Calculated properties

TiCoAgAl (space group P4mm)
functional: PBE
volume: 14.6 Å³/atom

BiCa₆SiN₂ (space group No. 225)
functional: PET-OMat-S (machine-learned potential)
volume: 23.0 Å³/atom

LuScO₃ (space group No. 156), +0.8% equibiaxial strain in (0001)
functional: PBEsol
volume: 11.6 Å³/atom

linnaeite (Co₃S₄)
functional: RPBE
volume: 14.9 Å³/atom
experiment: volume = 14.84 Å³/atom (diffraction)

VZrSr₂S₆ (space group No. 164), under 4.5 GPa pressure
functional: PET-OMAD-S (machine-learned potential)
volume: 19.7 Å³/atom

WSe₃ (space group No. 221)
functional: PET-MAD-S 1.6 (machine-learned potential)
volume: 29.2 Å³/atom

InAgRb₂Br₆ (space group No. 225), -2.4% equibiaxial strain in (001)
functional: PET-OMat-S (machine-learned potential)
volume: 33.5 Å³/atom

ordered Ba₀.₅Ca₀.₅TiO₃ (space group No. 225), -1.2% equibiaxial strain in (001)
functional: PET-OMat-S+D3(BJ) (machine-learned potential)
volume: 12.0 Å³/atom